DFT results

1. NbHfC₂ in R3̄m: DFT-r2SCAN cell volume per atom 12 A^3/atom
2. zinc telluride, uniaxial strain ∥ [111]: +1%: LDA+SOC cell volume per atom 27 A^3/atom [experimental value: unstrained ZnTe (F-43m): volume 28.22 Å³/atom (diffraction)]
3. Au₂AgSb₂Sn in P4̄m2: DFT-PBEsol cell volume per atom 24 A^3/atom
4. AgNi₂Ge in P4/mmm: MACE-MPA-0 (machine-learned potential) cell volume per atom 13 A^3/atom
5. Zn₂HgCdTe₄ in P4̄2m: PBE0 cell volume per atom 32 A^3/atom
6. CdHg₄Se₂Te₃ in Imm2, (010) in-plane biaxial strain of -1%: Stillinger-Weber (force field) cell volume per atom 31 A^3/atom
7. CdIrCa₂C in P4/mmm: HSEsol cell volume per atom 20 A^3/atom
8. Ag₂LaSrSb₂ in P3̄m1: optPBE-vdW cell volume per atom 28 A^3/atom
9. TiAu5 in Cmmm: EAM (force field) cell volume per atom 17 A^3/atom
10. magnesia, uniaxial strain ∥ [111]: +0.75%: DFT-r2SCAN cell volume per atom 9 A^3/atom [experimental value: unstrained MgO (Fm-3m): volume 9.34 Å³/atom (296 K, diffraction)]
11. Zr3Ag in Pm-3n: TPSS cell volume per atom 21 A^3/atom [experimental value: Zr3Ag (P4/mmm): volume 20.78 Å³/atom (diffraction)]
12. CaCo₂SiGa in I4mm: DFT-PBEsol cell volume per atom 15 A^3/atom